C16 Zr2Ni (I4/mcm), ε = +2.25% along [110], all other strain components zero / EAM (force field) / wavenumber of the lowest-lying optical phonon at the Brillouin zone centre (negative if imaginary) 92.13 cm⁻¹
InGaBP3 (P3m1), (0001) biaxial strain, ε = +1% / MACE-MPA-0 (machine-learned potential) / total energy per atom referenced to zero strain 1.468 meV per atom / mean in-plane stress σ∥ (positive = tensile) 1.214 GPa
NiAs-type PtSn, under biaxial strain of +1.5% in the (0001) plane, other dimensions fixed / HSE06 / wavenumber of the lowest-lying optical phonon at the Brillouin zone centre (negative if imaginary) 68.62 cm⁻¹
HfZrCoNi (Amm2), (001) biaxial strain, ε = -1% / r²SCAN / first-shell Zr bond distance (max.) 2.747 Å / strain along the (001) plane normal 1.267 %
ZrCrN (P4/nmm) / MACE-MPA-0 (machine-learned potential) / mean atomic volume 12.5 Å³/atom
Cs2SrMnI6 (Fm-3m) / r2SCAN+rVV10 / net magnetic moment μ 0.50 μB per atom
MoNbS2Se2 (P-6m2) / rVV10 (remark: without LO-TO splitting) / top zone-centre optical mode 375 cm⁻¹
Ga3AlN3As (R3m) / PET-OMat-S (machine-learned potential) / mean atomic volume 14.1 Å³/atom
BaCu3O4 (Cmmm) / PBEsol / mean atomic volume 14.7 Å³/atom; vs measured: volume 14.80 Å³/atom (diffraction)
Rb2NaCaF6 (Fm-3m) / AM05 / mean atomic volume 18.0 Å³/atom
Zr2TiS2Se4 (P3m1) / rVV10 / K0 37 GPa
AgCuZn2 (P63/mmc), on the lattice of MgCuZn2 / HSE06 / D(E) averaged from about 0.2 eV below to about 0.2 eV above EF 0.294 states/eV per atom
CsK2F3 (P-3m1) / N12 / calculated E_gap 6.26 eV
Pb2GeSiS8 (C2/m) / r2SCAN+rVV10 (remark: doubtful: the gap is so narrow that the bands may be crossed or inverted) / calculated lowest direct bandgap 0.290 eV
V2AlC MAX phase, (11-20) biaxial strain, ε = -1.5% / LDA / mean atomic volume 11.2 Å³/atom
ZrZnAg2 (I-4m2) / HSE12s / D(E) averaged from about 0.2 eV below to about 0.2 eV above EF 0.331 states/eV per atom / average Fermi velocity 5.524 10⁵ m/s
Zr3Hf2AlC2 (P3m1) / PBEsol (remark: without LO-TO splitting) / top zone-centre optical mode 587 cm⁻¹
MgPtAs (F-43m) / HSE06 / wavenumber of the lowest-lying optical phonon at the Brillouin zone centre (negative if imaginary) 121.6 cm⁻¹
AlZrSiN (P6_3mc), cell parameters taken from AlTiSiN / PBEsol (remark: doubtful: the average over energy may be far from the value at the Fermi level itself, and can even change the other way) / D(E) averaged from about 0.2 eV below to about 0.2 eV above EF 0.528 states/eV per atom
Nb2MoRu (Fm-3m) / vdW-DF3-opt1 / mean atomic volume 16.0 Å³/atom
CaAg2SiS3Se (P1) / r²SCAN / wavenumber of the lowest-lying optical phonon at the Brillouin zone centre (negative if imaginary) 41.10 cm⁻¹
V2W (I4/mmm) / WC / D(E) averaged from about 0.2 eV below to about 0.2 eV above EF 1.202 states/eV per atom / average Fermi velocity 4.127 10⁵ m/s
InGa6P4Sb3 (Cm) / PBEsol / calculated E_gap 0.00 eV
In2Ga3AlSb6 (Pmm2) / PET-MAD-S 1.6 (machine-learned potential) / K0 46 GPa